DFT results

compound & symmetry & system & experiment & functional & atomic volume [A^3/atom] \\
\hline
CuAu-ordered CuInS$_2$ & P$\bar{4}$m2, No. 115 & +3% (100) biaxial strain & unstrained CuInS2 (I-42d): volume 21.22 Å³/atom (diffraction) & MACE-MPA-0 (machine-learned potential) & 22.8 \\
PdAuIn & Imma, No. 74 & - & - & r²SCAN & 20.8 \\
PtSi4C4Sn & P3m1 & +1% biaxial strain in the (11-20) plane & - & PET-OMat-S (machine-learned potential) & 13.2 \\
Cd$_6$SeS$_5$ & P$\bar{6}$2m, No. 189 & - & - & GGA-PBEsol & 20.4 \\